Computed values

Task: estimate the MACE-MPA-0 (machine-learned potential) result for Gd$_2$O$_3$ (gadolinium(III) oxide) in P$\bar{3}$m1, trigonal (in the La$_2$O$_3$ lattice) (remark: without LO-TO splitting).
Answer: highest-frequency Γ mode without LO–TO splitting 406 cm-1
In the lab, unstrained Gd2O3 (Ia-3) shows a highest zone-centre phonon of 569 cm⁻¹ (powder, Raman).

Task: estimate the DFT (PBE) result for HfZrGeO6 in P3m1 (remark: doubtful).
Answer: conduction-band effective mass 1.00 m_0

Q: What does DFT (PBEsol) give for the strontium titanium tin oxide Sr$_2$TiSnO$_6$ in P4/mmm, tetragonal (P4/mmm-ordered, unlike-pair fraction 67%)?
A: The average volume per atom is 13 A^3/atom.

Task: estimate the DFT (PBE) result for tetragonal perovskite lead titanium oxide ((100) plane strained biaxially by -1.2%).
Answer: cell parameter along the c axis 4.695 Å, mass per unit volume 7.303 g/cm³, ⟨d$_{NN}$⟩ 1.989 Å, minimum distance from Pb to its nearest neighbors 2.486 Å, longest center-to-vertex distance in the Pb coordination polyhedron 2.493 Å and out-of-plane strain normal to (100) 0.899 %
In experiments on unstrained PbTiO3 (P4mm), the density is 7.9 g/cm³ (single crystal). In experiments on unstrained PbTiO3 (tetragonal perovskite, P4mm), a = 3.904, c = 4.15 Å (298 K).

Q: What does MACE-MPA-0 (machine-learned potential) give for ilmenite magnesium metastannate?
A: The formation energy from the elements is -2.2 eV atom⁻¹.

Task: estimate the DFT-LDA result for Ru$_6$GeSn in R$\bar{3}$m, rhombohedral (remark: doubtful).
Answer: average volume per atom 14 A^3/atom

Q: What does SevenNet-0 (machine-learned potential) give for zinc-blende SiGe in F$\bar{4}$3m, cubic ((001) plane strained biaxially by +0.75%)?
A: The softest optical mode frequency at q = 0 (negative if unstable) is 328.9 cm-1.

Task: estimate the PET-OMat-S (machine-learned potential) result for GeHf$_5$N$_8$ in I$\bar{4}$, tetragonal.
Answer: elastic stiffness coefficient c$_{44}$ 70.27 GPa and ν$_{VRH}$ 0.368

Q: What does PBE0 give for K$_2$Te$_3$ (potassium tritelluride) in Pnma, orthorhombic (shear strain of +1.2% between the [010] and [001] directions)?
A: The computed smallest direct gap is 2.275 eV.

Task: estimate the PBE+U result for the palladium nickel platinum oxide PdNiPt$_2$O$_6$ in Cmmm, orthorhombic.
Answer: formation energy from the elements -1.0 eV atom⁻¹

Q: What does PBE0@PBE give for a sheet of MgCl2?
A: The ionization energy is 9.6 eV.

Task: estimate the DFT (PBEsol) result for the zirconium titanium nitride ZrTiN$_2$ in R$\bar{3}$m, rhombohedral (at a pressure of 10 GPa).
Answer: near-Fermi-level density of states (DOS, window half-width ≈ 0.2 eV) 0.383 states/eV per atom

Task: estimate the DFT (PBE) result for TiW intermetallic in P4/mmm, tetragonal.
Answer: average volume per atom 16 A^3/atom

Q: What does DFT (PBE) give for InAl$_2$Bi$_3$ intermetallic in I$\bar{4}$m2, tetragonal (remark: without LO-TO splitting)?
A: The highest-frequency Γ mode without LO–TO splitting is 289 cm-1.

Task: estimate the DFT (PBEsol) result for GeSi$_7$ in Cm, monoclinic (initial space group Cm).
Answer: shortest distance between silicon and a neighbouring atom 2.346 Å

Task: estimate the DFT (PBEsol) result for Ba$_4$ZrTiSn$_2$O$_{12}$ in I4/mmm, tetragonal ((100) plane strained biaxially by -1%).
Answer: strain energy per atom 3.189 meV/atom and half-trace of the in-plane stress tensor (compression negative) -3.451 GPa

Q: What does r2SCAN meta-GGA give for TaRuRhAl intermetallic in P4mm, tetragonal?
A: The formation energy from the elements is -0.7 eV atom⁻¹.

Q: What does r2SCAN meta-GGA give for the platinum antimonide PtSb in Fm$\bar{3}$m, cubic?
A: The mass per unit volume is 12.64 g/cm³, the ⟨d$_{NN}$⟩ is 2.751 Å, the unit-cell parameter a is 5.502 Å and the shortest distance between platinum and a neighbouring atom is 2.751 Å.

Task: estimate the DFT (PBEsol) result for NiS3 in Pmmm.
Answer: mass per unit volume 4.646 g/cm³, ⟨d$_{NN}$⟩ 2.369 Å, unit-cell parameter a 3.400 Å, lattice parameter b 3.437 Å, cell parameter along the c axis 4.737 Å and average nearest-neighbor distance at the 6-coordinate Ni site 2.401 Å

Task: estimate the MACE-MPA-0 (machine-learned potential) result for the barium zirconium tin oxide Ba$_2$ZrSnO$_6$ in P4/mmm, tetragonal.
Answer: G$_{Hill}$ 82.26 GPa, Young's modulus E in the Hill approximation 206.5 GPa, elastic stiffness coefficient c$_{11}$ 259.5 GPa, elastic stiffness coefficient c$_{12}$ 78.11 GPa, elastic stiffness coefficient c$_{13}$ 80.86 GPa and elastic stiffness coefficient c$_{33}$ 267.4 GPa

Task: estimate the DFT (PBEsol) result for Pd2Au in Cmcm (at 8 GPa).
Answer: computed electronic band gap 0.0 eV

Task: estimate the HSE06@PBE result for AlNbO$_4$ (aluminium niobate) in P2$_1$/c, monoclinic (at a pressure of 3 GPa).
Answer: computed electronic band gap 3.6 eV

Q: What does DFT (PBE) give for the cadmium zinc sulfide Cd$_2$ZnS$_3$ in Imm2, orthorhombic (remark: doubtful)?
A: The static k value is 10.

Q: What does rVV10 give for GeSc$_3$SbSe$_7$ in P3m1, trigonal?
A: The elastic stiffness coefficient c$_{13}$ is 19.18 GPa, the elastic stiffness coefficient c$_{33}$ is 52.64 GPa, the elastic stiffness coefficient c$_{44}$ is 13.01 GPa and the ν$_{VRH}$ is 0.276.